MACE-MPA-0 (machine-learned potential) run on orthorhombic MgHgZn2O4 in Ima2, #46 finished: mean atomic volume = 14.4 Å³ per atom
LDA run on orthorhombic Tl2Ga2SeTe3 in Fmm2, #42, +1% biaxial strain in the (100) plane finished: energy difference ΔE with respect to the unstrained lattice = 1.044 meV/atom, direction-averaged in-plane stress σ_ip (positive for tension) = 0.583 GPa
PBE run on trigonal LuInGa2O6 in P-3m1, #164 finished: harmonic average of the effective mass of holes over crystal directions = 2.432 m₀
WC run on rock salt barium monosulfide, +1.5% biaxial strain in the (001) plane finished: theoretical E_g = 2.19 eV [measured: unstrained BaS (Fm-3m): band gap = 3.78 eV]
r2SCAN run on NbMoO5 in Amm2 finished: average DOS within approximately ±0.2 eV of the Fermi level = 0.146 states/eV per atom, spin polarization ratio near the Fermi energy = 53.79 %, largest single-site spin moment (m_max) = 0.797 μ_B
PET-OMat-S (machine-learned potential) run on 2H-copper(I) gallium oxide in P6_3/mmc, #194 (remark: without LO-TO splitting) finished: ω_max(Γ) = 715 cm-1 [measured: CuGaO2 (rhombohedral delafossite, R-3m): highest zone-centre phonon = 729 cm⁻¹ (Raman spectroscopy)]
SevenNet-0 (machine-learned potential) run on orthorhombic Cs2Pb2Cl3Br3 in Pmmm, #47 finished: formation energy from the elements = -1.51 eV atom⁻¹
PBE run on orthorhombic CrMnO4 in Cmmm, #65, -2.25% uniaxial strain along [100], other dimensions held finished: theoretical E_g = 0.00 eV
r2SCAN run on cubic Al4P3N in P-43m, #215 finished: harmonic average of the effective mass of holes over crystal directions = 0.417 m₀
revTPSS run on Zr2HfS6 in I4/mmm, at 6 GPa finished: theoretical E_g = 0.00 eV
PBEsol run on rhombohedral TaCoAl10 in R-3, #148, -1.6% biaxial strain in the (0001) plane finished: average DOS within approximately ±0.4 eV of the Fermi level = 0.353 states/eV per atom, energy difference ΔE with respect to the unstrained lattice = 5.451 meV/atom, direction-averaged in-plane stress σ_ip (positive for tension) = -3.689 GPa
r²SCAN+rVV10 run on orthorhombic Ti2ZrMoSi4 in Pmm2, #25 finished: average DOS within approximately ±0.2 eV of the Fermi level = 0.576 states/eV per atom
rSCAN run on orthorhombic WMo2Si6 in C222, #21, +3% biaxial strain in the (010) plane, other dimensions held (remark: doubtful: the gap is so narrow that the bands may be crossed or inverted) finished: theoretical E_g = 0.10 eV
HSE06@PBE run on tetragonal BaCaZr2O6 in I-42m, #121 finished: theoretical min. direct gap = 5.584 eV
PBE run on CoAg2Al2 in R-3m, spins ferromagnetic finished: formation energy from the elements = -0.13 eV atom⁻¹
PBE run on hexagonal NbAg2 in P6_422, #181, at 4.5 GPa finished: mean atomic volume = 17.4 Å³ per atom
AM05 run on orthorhombic CuAl5 in Amm2, #38 finished: average DOS within approximately ±0.2 eV of the Fermi level = 0.400 states/eV per atom
PBE+U run on Gd2AuAl6Si4 in R-3m finished: lattice parameter along the a axis = 4.215 Å, cell parameter along the c axis = 50.85 Å [measured: a = 4.175, c = 50.593 Å (293 K, diffraction)]
r2SCAN run on trigonal CrMoN2 in P-3m1, #164 (remark: doubtful) finished: mean atomic volume = 9.0 Å³ per atom
PBE run on PtPd2 in Cmmm finished: energy relative to the ordered I4/mmm structure = -5.150 meV/atom
PBEsol run on monoclinic SnGeSTe in Cm, #8 (remark: doubtful: this method may have relaxed the cell to another structure than the given one) finished: mean atomic volume = 25.1 Å³ per atom
PBE run on monoclinic Cu2BiSbS4 in P2_1/m, #11, -1.2% uniaxial strain along [010] finished: electron effective mass m* = 0.48 m₀
r2SCAN run on Pr2PdO4 in I4/mmm finished: formation energy from the elements = -2.79 eV atom⁻¹
PET-OMAD-S (machine-learned potential) run on rhombohedral Ti3Mo3Co7 in R3m, #160, +0.75% biaxial strain in the (11-20) plane finished: mean atomic volume = 12.4 Å³ per atom
PBE run on monoclinic NaCrSe2 in C2/m, #12, at 2 GPa (remark: not the ground state) finished: lattice parameter along the a axis = 6.379 Å, b-axis length = 3.734 Å, cell parameter along the c axis = 7.135 Å, density ρ = 4.781 g/cm³, average nearest-neighbor distance = 2.646 Å, distance from sodium to the closest atom in its first coordination shell = 2.938 Å
PBE run on trigonal Ga5AlN6 in P3m1, #156 finished: lowest q = 0 optical phonon frequency ν_opt (minus sign if imaginary) = 77.65 cm-1, relative permittivity ε_r (electronic contribution, averaged over directions) = 5.721, mean long-wavelength refractive index = 2.392
HSE06@PBE run on tetragonal lithium hexafluoroplatinate(IV) (Li2PtF6) in P4_2/mnm, #136, +3% biaxial strain in the (001) plane, other dimensions held finished: theoretical min. direct gap = 4.674 eV
HSE06 run on cadmium(II) selenide (CdSe), isolated sheet finished: CBM depth below vacuum = 4.41 eV
PBEsol+D3(BJ) run on orthorhombic AlB3Sb2P2 in Pmm2, #25 (remark: doubtful: it includes the strain energy of another functional's geometry) finished: formation energy from the elements = 0.74 eV atom⁻¹
PBEsol+D3 run on tetragonal GaAl3N4 in P-4m2, #115, at 20 GPa finished: theoretical min. direct gap = 3.350 eV [measured: Al0.75Ga0.25N (alloy, wurtzite, P63mc): band gap = 5.25 eV (film, 300 K, deep-UV photoluminescence)]
PBE run on rock salt yttrium monotelluride finished: mean atomic volume = 29.3 Å³ per atom [measured: volume = 28.57 Å³/atom (diffraction)]
PBEsol run on orthorhombic CaCdS2O8 in Amm2, #38, +1.2% uniaxial strain along [100] finished: mean atomic volume = 12.5 Å³ per atom